Computed values

When a 2D form of InSe (space group R3m) (thickness of 3 layers) is calculated with optB88-vdW, the electron affinity (EA) is 5.16 eV. Measurements on InSe (layered, R3m) find an electron affinity of 4.45 eV (few layers). We ran DFT (PBE) on AlGa2As3 (space group I-4m2) and found that its incompressibility is 63 GPa. When a sheet of In4Se3S (space group Cm) (1 layer) is calculated with PBEsol+D3 (remark: doubtful), the electron affinity (EA) is 4.43 eV. We ran B3LYP on a S-on-P substitution (site 1 of 3) in GaAl5P3As3 (space group P3m1) (sublattice concentration 1/9) (remark: doubtful) and found that its net spin magnetization integrated over the cell is 0.500 μB and its largest atomic spin magnetic moment is 0.012 μB. When Ti2GeO6 (space group C222) is calculated with HSE06 hybrid DFT, the calculated bandgap energy is 5.30 eV. When a Cu-on-Ni substitution in marcasite-type NiAs2 (sublattice concentration 1/8) is calculated with DFT (PBEsol), the density of states N(E) averaged over approximately EF ± 0.4 eV is 0.390 states/eV per atom. We ran DFT (PBE) on ordered In0.4Ga0.2Al0.4As (space group R3m) and found that its Voigt–Reuss–Hill shear modulus is 31.83 GPa, its modulus of elasticity (Hill average) is 80.35 GPa, its C11 is 103.6 GPa, its C12 is 35.73 GPa, its C13 is 28.45 GPa and its C33 is 114.8 GPa. We ran AM05 on In substituting for Li in LiCaP (space group P31m) (1 in 9) (remark: doubtful: it includes the strain energy of another functional's geometry) and found that its substitutional energy is 2.11 eV. We ran r2SCAN meta-GGA on a C-on-N substitution in w-AlN (x_C = 6.25%) and found that its lattice parameter a is 3.127 Å, its unit-cell parameter c is 4.962 Å, its mean dopant–neighbour distance over the 4 closest atoms is 1.963 Å and its relative change in volume per atom is 1.135 %. We ran r2SCAN meta-GGA on Cs2YAgF6 (space group Fm-3m) and found that its lattice parameter a is 9.222 Å. We ran PET-OMAD-S (machine-learned potential) on ordered Ta0.5Nb0.5N (space group P-6m2) and found that its C44 is 184.3 GPa, its ν_VRH is 0.239, its longitudinal wave velocity of the polycrystalline aggregate is 6.926 km s⁻¹, its speed of sound (shear waves, polycrystal) is 4.057 km s⁻¹ and its Debye characteristic temperature from elastic data is 608.5 K. When SnGeO4 (space group F222) is calculated with revTPSS, the V/N is 12.4 Å3/atom. When ordered ScTa0.5Nb0.5O4 (space group Cm) is calculated with MACE-MPA-0+D3(BJ) (machine-learned potential), the Debye characteristic temperature from elastic data is 455.6 K. When the (1 0 0) LiSc2Ga2 surface (space group P4/mbm) (6.9 Å thick film) is calculated with rev-vdW-DF2, the E_vac − EF is 3.57 eV. We ran HSE06 hybrid DFT on a (010) slab of SrCl2 (~13 Å thick, outermost Cl replaced by I) and found that its calculated Eg (direct) is 4.937 eV. We ran DFT (PBEsol) on the (0 0 1) alpha-cristobalite-like CO2 surface (7.0 Å thick film) and found that its electron affinity (EA) is 3.72 eV. When PtAuSnGe7 (space group P1) is calculated with DFT (PBEsol), the average distance d_avg from Ge to the 4 nearest atoms is 2.654 Å. We ran RPBE on a neutral Sb vacancy (site 1 of 2) in Ga3AsSb2 (space group P3m1) (24-atom cell, from the pure elements) (remark: doubtful: it includes the strain energy of another functional's geometry) and found that its formation enthalpy is 1.79 eV. When the (0 0 1) ordered Zr0.2Ti0.8N surface (space group Immm) (22.7 Å thick film) is calculated with DFT (PBEsol), the nearest-neighbor distance averaged over all atoms is 2.078 Å, the distance between the top and bottom atomic planes of the slab is 21.16 Å and the minimum distance between any two atoms is 1.967 Å. When the (11-20) CdBe4S3Se2 surface (space group R3m) (3.6 Å thick film) is calculated with DFT (PBEsol), the VBM depth below vacuum is 6.36 eV. We ran DFT (PBEsol) on the (11-20) ordered In0.5Ga0.5N surface (space group P3m1) (5.0 Å thick film) and found that its electron affinity (EA) is 4.71 eV. When a (001) slab of Ru (~9 Å thick, outermost Ru replaced by Ni) is calculated with DFT (PBEsol), the E_vac − EF is 4.80 eV. We ran r2SCAN meta-GGA on a Cu-on-Ni substitution (site 2 of 3) in Fe7CoNi6 (space group P4/mmm) (x_Cu = 16.7%) and found that its density of states N(E) averaged over approximately EF ± 0.4 eV is 0.628 states/eV per atom, its spin polarization near the Fermi level is -58.69 %, its net spin magnetization integrated over the cell is 24.78 μB and its largest atomic spin magnetic moment is 2.886 μB. When a neutral vacant Hf site (site 3 of 3) in ordered Hf0.75Zr0.25 (space group Pmm2) (supercell size: 32 atoms) is calculated with r2SCAN meta-GGA, the density of states N(E) averaged over approximately EF ± 0.4 eV is 0.843 states/eV per atom. We ran DFT (PBEsol) on a Hf-on-Zr substitution in Zr2TiN3 (space group P-3m1) (x_Hf = 12.5%) and found that its density of states N(E) averaged over approximately EF ± 0.4 eV is 0.343 states/eV per atom. When InGa5Te6 (space group Cm) is calculated with PBE+D3(BJ), the lattice parameter a is 17.42 Å, the lattice parameter b is 4.135 Å, the unit-cell parameter c is 10.46 Å, the density is 5.569 g/cm^3, the nearest-neighbor distance averaged over all atoms is 2.592 Å and the β angle of the conventional unit cell is 103.5 °. We ran SCAN on Hf3TiN4 (space group R-3m) and found that its density of states N(E) averaged over approximately EF ± 0.4 eV is 0.322 states/eV per atom. When ordered KCl0.5I0.5 (space group R-3m) is calculated with WC, the V/N is 36.6 Å3/atom. When ordered Si0.5Ge0.5 (space group Cm) is calculated with PW91, the V/N is 22.1 Å3/atom. When the (1 0 0) TiTaGe2Si2 surface (space group C2) (4.2 Å thick film) is calculated with DFT (PBE) (remark: doubtful: it includes the strain energy of another functional's geometry), the E_surf is 1.41 J m⁻². When the (0 0 1) beta-Co surface (5.2 Å thick film) is calculated with revPBE (remark: doubtful: it includes the strain energy of another functional's geometry), the E_surf is 2.34 J m⁻². Experiment gives Co (Fm-3m) a mean surface energy of 2.282 J/m² (high temperature, near melting point). We ran r2SCAN meta-GGA on ordered Hf2TiSi0.5Ge0.5O8 (space group Pmmm) and found that its direction-averaged hole mass mh (harmonic mean) is 1.851 m_0.